L12 Fe3Ge was studied in PBEsol, where its magnetic moment per atom equals 1.56 μB/atom. Experimentally, it has a saturation moment per atom of 1.65 μB (cubic L1_2 (ε1), 0 K).

Within PBEsol, NiSi (space group Pmmn) is found to have a cell volume per atom of 11.3 Å³ per atom. Measurements on NiSi (Pnma) find a volume of 12.09 Å³/atom (diffraction).